{"formula": "CuSe2Zn", "sg": "R3m, rhombohedral", "case": "selenium-site phosphorus (P_Se) (next to 3 Cu and 1 Zn), 25% P", "xc": "r2SCAN meta-GGA", "mean density of states in a window of roughly ±0.4 eV centred on EF [states/eV per atom]": 0.521}
{"formula": "Sn", "sg": "Fm-3m, cubic", "xc": "DFT (PBE)", "remark": "doubtful", "mean density of states in a window of roughly ±0.4 eV centred on EF [states/eV per atom]": 0.602}
{"formula": "HfZr4N5", "sg": "I4/m", "case": "neutral Zr vacancy, 30-atom cell", "xc": "DFT (PBEsol)", "mean density of states in a window of roughly ±0.4 eV centred on EF [states/eV per atom]": 0.262}
{"formula": "CdI2-type FeI2", "xc": "r2SCAN+rVV10", "mean density of states in a window of roughly ±0.4 eV centred on EF [states/eV per atom]": 0.740, "maximum local spin moment [μB]": 3.495, "experimental value": "ordered moment 3.7 μB (for Fe)"}
{"formula": "NbS2", "case": "neutral niobium-site vacancy (V_Nb) in a sheet, 36-atom cell", "xc": "DFT (PBEsol)", "remark": "doubtful", "mean density of states in a window of roughly ±0.4 eV centred on EF [states/eV per atom]": 0.643}
{"formula": "GeSe2", "sg": "P-3m1", "xc": "r2SCAN+rVV10", "mean density of states in a window of roughly ±0.4 eV centred on EF [states/eV per atom]": 0.191}
{"formula": "MoS2Te2Ti", "sg": "P3m1, trigonal", "xc": "PBE+D2", "mean density of states in a window of roughly ±0.4 eV centred on EF [states/eV per atom]": 0.445}
{"formula": "1T-TiS2", "sg": "P-3m1", "case": "neutral Ti interstitial, 27-atom cell", "xc": "r2SCAN+D3(BJ)", "mean density of states in a window of roughly ±0.4 eV centred on EF [states/eV per atom]": 0.394}
{"formula": "Al4NiRu3", "sg": "Im-3m, cubic", "case": "nickel-site cobalt (Co_Ni), 1 in 4", "xc": "DFT-LDA", "remark": "doubtful", "mean density of states in a window of roughly ±0.4 eV centred on EF [states/eV per atom]": 0.571}
{"formula": "CCr2Ga MAX phase", "xc": "WC", "mean density of states in a window of roughly ±0.4 eV centred on EF [states/eV per atom]": 0.930}
{"formula": "HfN6Nb3Ta2", "sg": "Pm, monoclinic", "xc": "r2SCAN meta-GGA", "mean density of states in a window of roughly ±0.4 eV centred on EF [states/eV per atom]": 0.268}
{"formula": "NNi2Zr4", "sg": "Fd-3m, cubic", "xc": "DFT (PBEsol)", "mean density of states in a window of roughly ±0.4 eV centred on EF [states/eV per atom]": 0.952}
{"formula": "C8Mo3Si5", "sg": "P3m1, trigonal", "case": "carbon-site nitrogen (N_C) (site 4 of 8), 4.17% N", "xc": "revTPSS", "mean density of states in a window of roughly ±0.4 eV centred on EF [states/eV per atom]": 0.399}
{"formula": "Ti2Ta2NbVC6", "sg": "Amm2", "case": "neutral C vacancy (site 2 of 6), 24-atom cell", "xc": "r2SCAN meta-GGA", "mean density of states in a window of roughly ±0.4 eV centred on EF [states/eV per atom]": 0.352}
{"formula": "Ag2GaSr", "sg": "R-3m, rhombohedral", "case": "strontium-site calcium (Ca_Sr), 25% Ca", "xc": "DFT (PBE)", "mean density of states in a window of roughly ±0.4 eV centred on EF [states/eV per atom]": 0.479}
{"formula": "AlC3V4 MAX phase", "xc": "DFT (PBEsol)", "mean density of states in a window of roughly ±0.4 eV centred on EF [states/eV per atom]": 0.410}